HSE06 gives MnCoF₆ (R3̄, rhombohedral) (remark: not the ground state) a ΔEf of -2.50 eV/atom.

r2SCAN gives Co6CuAg (Pmm2) (at 10 GPa) a largest Co–ligand distance in the first coordination shell of 2.719 Å and a volumetric strain of -4.851 %.

r²SCAN+rVV10 gives NiTa₂Cl₁₂ (P1̄, triclinic) a mass density of 4.011 g cm⁻³, an average distance from each atom to its closest neighbor of 2.335 Å, an a-axis lattice constant of 6.015 Å, a lattice parameter b of 6.496 Å, a c of 10.59 Å and an average distance from the Cl site to the atoms in its nearest-neighbour shell of 2.382 Å.

PBEsol predicts that Pt₇Al (Fm3̄m, cubic) (at a pressure of 6 GPa) has a V/N of 14.5 A^3/atom.

PBEsol gives hafnium silicate (HfSiO₄) (F4̄3m, cubic) (uniaxial strain ε = +1.2% along [110]) a V/N of 23.1 A^3/atom. When unstrained HfSiO4 (I41/amd) is measured, the volume is 10.73 Å³/atom (diffraction).

r2SCAN gives Nb₄Al₃ (P6/mmm, hexagonal) a ΔEf of -0.34 eV/atom.

TASK gives CoCuAl2 (I4/mmm) an optical reflectance for 589 nm light of 41.54 %, a RI at 589 nm of 2.535, an Im(ñ) at 589 nm of 2.202, a RI at 193 nm of 1.653 and an Im(ñ) at 193 nm of 2.311.

HSE06 gives Bi₂Se₃O₁₀ (C2/c, monoclinic) a calculated min. direct gap of 5.048 eV.

PBEsol predicts that BaZrSn₂O₆ (P4mm, tetragonal) has a V/N of 14.2 A^3/atom.

r2SCAN gives In₅P₃Sb₂ (Imm2, orthorhombic) ((001)-plane biaxial strain: +3%) a strain-induced change in total energy of 11.82 meV/atom and an average in-plane stress (σxx + σyy)/2 (tensile > 0) of 2.112 GPa.

rev-vdW-DF2 gives Sn₂Pt₃S₅Se₅ (P3m1, trigonal) a density of states N(E) averaged over approximately EF ± 0.4 eV of 0.147 states/eV per atom.

PET-MAD-S 1.6 (machine-learned potential) gives SiO2 (Imma) a V/N of 11.2 A^3/atom. When SiO2 (P3221) is measured, the volume is 12.56 Å³/atom (298 K, diffraction).

HSE06@PBE predicts that a sheet of Sn2SSe3 (remark: doubtful) has an electron affinity χ of 5.16 eV.

PBEsol gives HgAl₂Po₄ (I4̄, tetragonal) ((001)-plane biaxial strain: +3%) a strain-induced change in total energy of 5.254 meV/atom and an average in-plane stress (σxx + σyy)/2 (tensile > 0) of 0.795 GPa.

r²SCAN+D3(BJ) gives CaAsS₃ (R3̄, rhombohedral) (in the unit cell of CaPS₃) an average distance from each atom to its closest neighbor of 2.284 Å and a mean As-site bond distance (CN = 4) of 2.218 Å.

SevenNet-0 (machine-learned potential) predicts that Co₂Pt₂Ni₃Al₇ (P4/mmm, tetragonal) ((001)-plane biaxial strain: +2%) has a strain-induced change in total energy of 2.502 meV/atom and an average in-plane stress (σxx + σyy)/2 (tensile > 0) of 1.565 GPa.

PBEsol+DMFT predicts that CuCoS₂ (P6₃/mmc, hexagonal) has a largest long-lived d-shell local moment in the paramagnetic state of 0.038 Bohr magnetons and a maximum instantaneous local moment of a d shell of 1.263 Bohr magnetons.

PBEsol gives Hf₂CoIn (P4/mmm, tetragonal) (opposite spins on successive (001) layers) a magnetic moment of 0.00 Bohr magnetons per atom.

MACE-MPA-0 (machine-learned potential) gives Sc₃NiGa₃Ge₂ (P6̄2m, hexagonal) (remark: without LO-TO splitting) a highest Γ-point phonon frequency of 227 cm^-1.

MACE-MPA-0 (machine-learned potential) gives Ta₄WC₄ (I4/m, tetragonal) a B0 of 304 GPa.

r2SCAN predicts that AgAu₄PdSn₂ (Pm, monoclinic) (Pm configuration, 56% heteroatomic pairs) has a density of states N(E) averaged over approximately EF ± 0.4 eV of 0.320 states/eV per atom and a total energy with respect to the Pmm2-ordered phase of 2.646 meV/atom.

r²SCAN+rVV10 predicts that Cd₃Zn₂Se₄Te (R3m, rhombohedral) has a V/N of 27.1 A^3/atom.

HSE06 predicts that Sc₂Fe₂Al (Immm, orthorhombic) has a magnetic moment of 0.74 Bohr magnetons per atom.

SevenNet-l3i5 (machine-learned potential) gives Sc3RuCoGa4 (P-6) (-2.4% biaxial strain in the (0001) plane, other dimensions held) a strain-induced change in total energy of 17.56 meV/atom and an average in-plane stress (σxx + σyy)/2 (tensile > 0) of -7.534 GPa.

RS-DDH gives CaSnTeO₆ (P312, trigonal) (uniaxial strain ε = +3% along [11̄00]) a calculated min. direct gap of 5.745 eV.

HSE12s gives TaPd₆Al (P4/mmm, tetragonal) a calculated energy band gap of 0.00 eV.

OFR2 gives V3Ta5 (P4/mmm) (+1% biaxial strain in the (001) plane) a calculated energy band gap of 0.00 eV.

PET-OMat-S (machine-learned potential) predicts that Zr₂AuNiCu₂In₂ (P4̄m2, tetragonal) has a V/N of 17.2 A^3/atom.

TPSS gives Ge₂SnSiO₈ (Pmmm, orthorhombic) an average electron effective mass of 0.25 m_e.

PET-OMat-S (machine-learned potential) predicts that Ti₃Te₂Se (R32, rhombohedral) has a ΔEf of -0.75 eV/atom.

r2SCAN gives Pb₄CdSe₂Te₃ (R3m, rhombohedral) a mass density of 6.075 g cm⁻³, an average distance from each atom to its closest neighbor of 2.925 Å, an a-axis lattice constant of 4.399 Å, a c of 72.52 Å and a mean Pb-site bond distance (CN = 4) of 3.130 Å.

PBE0-1/3 predicts that La₂Te₂S (R3̄m, rhombohedral) ((0001)-plane biaxial strain: -1.5%) has a calculated energy band gap of 2.68 eV.